Computed values

ordered InSe0.5S0.5 [R3m, #160]
functional: PBE+D3(BJ)
ΔEf: -0.53 eV/atom

Zn3SSeTe (11-20) surface [P3m1, #156], film 8.1 angstroms in thickness
functional: PBEsol
electron affinity: 3.66 eV

AgAu3As4O12 [C2, #5]
functional: PBE
remark: doubtful: the cell and its end members may not have kept one structure
mixing enthalpy with respect to C2/c AgAsO3 and C2/c AuAsO3: 0.592 meV atom⁻¹

Bi2S3 [C2/m]
functional: PET-OMAD-S+D3(BJ) (machine-learned potential)
V/N: 22.8 Å^3/atom
experiment: Bi2S3 (Pnma): volume = 24.91 Å³/atom (diffraction)